- S3 Sb2, freestanding sheet, biaxially strained in plane by -2%: HSE theoretical smallest direct gap 1.996 eV
- Al1 Ga1 O3 (R32): HSEsol theoretical smallest direct gap 5.986 eV [expt.: Al1 Ga1 O3 (alloy, R-3c): band gap = 6.45 eV (film, XPS energy-loss onset)]
- Hf2ZrTiO8 (Pmm2), at 15 GPa: HSE theoretical smallest direct gap 3.945 eV
- Al4 S2 Se1 Te1 (P3m1), +1% (0001) biaxial strain: HSE theoretical smallest direct gap 1.956 eV
- Nowotny–Juza LiZnP: HSE theoretical smallest direct gap 2.912 eV
- HgZn2SeTe2 (P3m1), at 6 GPa: B3LYP theoretical smallest direct gap 0.975 eV
- ordered WSe$_{1.5}$Te$_{0.5}$ (P3m1), -0.5% (0001) biaxial strain: GW (G0W0 from PBE) theoretical smallest direct gap 1.587 eV
- Au3 K3 Sb2 (R-3m), +0.75% axial strain in the [0001] direction: HSE06@PBE theoretical smallest direct gap 1.613 eV
- Ga1 P1 (R-3m), +1% (11-20) biaxial strain: PBE+D4 theoretical smallest direct gap 1.147 eV [expt.: unstrained Ga1 P1 (zincblende, F-43m): smallest direct gap = 2.78 eV (300 K, at zone centre)]
- Sb2 Se3 (Pnma), +2% (100) biaxial strain: PBEsol+D3(BJ) theoretical smallest direct gap 0.799 eV [expt.: unstrained Sb2 Se3 (orthorhombic, Pnma): smallest direct gap = 1.17 eV (298 K)]
- Al5 N8 Y3 (Cm): GGA-PBEsol theoretical smallest direct gap 2.443 eV
- Cl3 Y1 (P6$_3$/m): WC theoretical smallest direct gap 3.986 eV
- Ba2TiSnO6 (Fm-3m), +2.25% biaxial strain in the (110) plane: HSE theoretical smallest direct gap 3.928 eV
- Pb1 Se1 (Cmcm): r²SCAN+rVV10 theoretical smallest direct gap 1.178 eV [expt.: Pb1 Se1 (rocksalt, Fm-3m): smallest direct gap = 0.29 eV (300 K, direct)]
- F6 Pt1 Zn1 (R-3), +1% axial strain in the [11-20] direction: GW (G0W0 from PBE) theoretical smallest direct gap 5.109 eV
- Cd1 F2 (P4$_2$/mnm): HSE06@PBE theoretical smallest direct gap 4.816 eV [expt.: Cd1 F2 (Fm-3m): smallest direct gap = 8.4 eV]
- Ga1 S1, freestanding sheet: PBE+D3 theoretical smallest direct gap 2.551 eV
- Au2 Br5 Cl1 Cs2 (Fmm2): HSE06@PBE theoretical smallest direct gap 1.334 eV
- Hf1 O8 Sn3 (C2/m): GGA-PBE theoretical smallest direct gap 1.698 eV
- La2 Li2 O10 Ti3 (I4/mmm), at 12 gigapascals: r²SCAN+rVV10 theoretical smallest direct gap 2.449 eV [expt.: La2 Li2 O10 Ti3 (I4/mmm) at ambient pressure: band gap = 3.64 eV (powder)]
- O5 Ta2 (Cmmm), uniaxially strained by +2% along [010], zero transverse strain: GGA-PBE theoretical smallest direct gap 2.837 eV [expt.: unstrained O5 Ta2 (Amm2): band gap = 4.0 eV (powder, diffuse reflectance)]
- Al4 As7 In4 Sb1 (Pm), -0.5% (001) biaxial strain: GGA-PBE theoretical smallest direct gap 0.280 eV
- Mo1 Se1 Te3 W1 (P3m1), (0001) plane strained biaxially by -3%, remaining dimensions unchanged: HSE06@PBE theoretical smallest direct gap 1.417 eV
- α-HGaO$_2$ (Pnma): rSCAN theoretical smallest direct gap 4.351 eV [expt.: HGaO2 (Pnma): band gap = 5.27 eV (film)]
- SrCaHf2O6 (P4/mmm), at 12 GPa: HSE06@PBE theoretical smallest direct gap 5.711 eV
- In4GaB3N8 (P3m1): HSE06@PBE theoretical smallest direct gap 1.128 eV
- ordered Ge$_{0.25}$Si$_{0.75}$O$_2$ (P3): HSE06@PBE theoretical smallest direct gap 6.687 eV
- GaTe, sheet, -2% biaxial strain in its plane: DFT-LDA theoretical smallest direct gap 2.048 eV
- BAlN2 (P-4m2), -0.5% biaxial strain in the (001) plane: PBE+D3(BJ) theoretical smallest direct gap 3.101 eV
- Be1 Cd1 I1 N1 (P3m1), at 5 gigapascals: GGA-PBE theoretical smallest direct gap 0.938 eV
- GaInN2 (Cm): GGA-PBEsol theoretical smallest direct gap 0.655 eV [expt.: In0.5Ga0.5N (alloy, wurtzite, P63mc): band gap = 1.75 eV (film, 295 K, optical absorption)]
- Mo1 S2 Se2 W1 (P3m1): WC theoretical smallest direct gap 1.433 eV [expt.: Mo1 S2 Se2 W1 (alloy, P63/mmc): optical gap = 1.74 eV (nanostructure, UV-Vis absorbance)]